Simulation summary

| crystal | space group | case | theory | remark | result | observed |
|---|---|---|---|---|---|---|
| MoO3-II | P21/m | sheet, 3 layers | LDA | - | electron affinity 7.08 eV | MoO3 (Pnma): electron affinity 6.4 eV |
| ilmenite KSbO3 | - | - | PBE | - | lattice constant a 5.476 Å; lattice constant c 18.60 Å; density 4.307 g/cm³; mean distance to the nearest neighbour 2.146 Å; mean distance from Sb to its 6 nearest neighbours 2.037 Å | a = 5.361, c = 18.211 Å (diffraction) |
| ordered SnTe0.75Se0.25 | Pm-3m | - | HSE03 | doubtful: the step to a band edge, which was taken from another method's bands, may not hold here | calculated band gap 0.00 eV | - |
| rutile GeO2 | P42/mnm | neutral Ge vacancy, under -2% of biaxial strain in the (001) plane, 24-atom cell | PBEsol | - | mean outward shift of the defect site's first shell of neighbours 0.061 Å; largest shift of a host atom 0.082 Å | - |
| L10 FeNi | - | - | PBE | - | volume 11.3 Å³ per atom | volume 11.49 Å³/atom (diffraction) |
| CoNi3Al4 | Im-3m | neutral aluminum-site vacancy, 32-atom cell, chemical potentials of the pure elements | SevenNet-0 (machine-learned potential) | - | formation energy 2.04 eV | - |
| Tl2VCS | P-6m2 | - | SevenNet-l3i5 (machine-learned potential) | - | elastic constant C44 21.50 GPa | - |
| Li2NbBiO6(11-20) surface | R-3 | thickness t = 7.8 Å | BLYP | - | electron affinity 5.81 eV | - |